DFT results

DFT-PBE predicts that monoclinic Sc4InB2N7 in Cm (+0.5% biaxial strain in the (001) plane) has a V/N of 11.9 Å3/atom.

DFT-PBEsol predicts that tetragonal TaVS5 in I4mm (at 4 GPa) has a V/N of 28.7 Å3/atom.

DFT-PBEsol gives trigonal SiGe in P3m1 (at 4 GPa) a V/N of 20.5 Å3/atom.

PET-OMat-S (machine-learned potential) predicts that NbMo3N4 in P2/m (-1% uniaxial strain along [001]) has a V/N of 10.3 Å3/atom.

SevenNet-0 (machine-learned potential) gives hexagonal CoRh in P-6m2 a V/N of 12.6 Å3/atom.

DFT-PBE gives orthorhombic ZrSi2O6 in C222 (+4.5% biaxial strain in the (001) plane) a V/N of 17.9 Å3/atom.

SevenNet-0 (machine-learned potential) predicts that tetragonal MnFeNi6 in P4/mmm (+1.5% biaxial strain in the (001) plane) has a V/N of 11.3 Å3/atom.

DFT-PBEsol gives cubic PdTe2 (palladium ditelluride) in Pa-3 a V/N of 23.9 Å3/atom. Experimentally, PdTe2 (P-3m1) has a volume of 23.90 Å³/atom (113 K, diffraction).

DFT-PBE predicts that rock salt indium nitride (-0.75% biaxial strain in the (001) plane) has a V/N of 13.1 Å3/atom. Experimentally, unstrained InN (P63mc) has a volume of 15.39 Å³/atom (diffraction).

PET-MAD-S 1.6 (machine-learned potential) gives tetragonal Nb2O5 (niobium pentoxide) in I4/mmm a V/N of 18.8 Å3/atom. As measured, Nb2O5 (C2/c) has a volume of 11.91 Å³/atom (diffraction).

PW91 gives tetragonal Sc2PCl3 in P4/mmm (-1.5% uniaxial strain along [110]) a V/N of 22.7 Å3/atom.

DFT (r2SCAN) predicts that rhombohedral AlB4N5 in R3m has a V/N of 6.8 Å3/atom.

DFT-PBE gives Cd2SeTe in R3m a V/N of 32.7 Å3/atom.

PET-OMat-S (machine-learned potential) predicts that Fe2Co3Pt in Cmmm has a V/N of 12.2 Å3/atom.

SevenNet-0 (machine-learned potential) gives orthorhombic SnGeSi2O8 in Immm a V/N of 9.6 Å3/atom.

DFT-PBE predicts that trigonal FeNi5 in P-3m1 (at 2 GPa) has a V/N of 10.9 Å3/atom.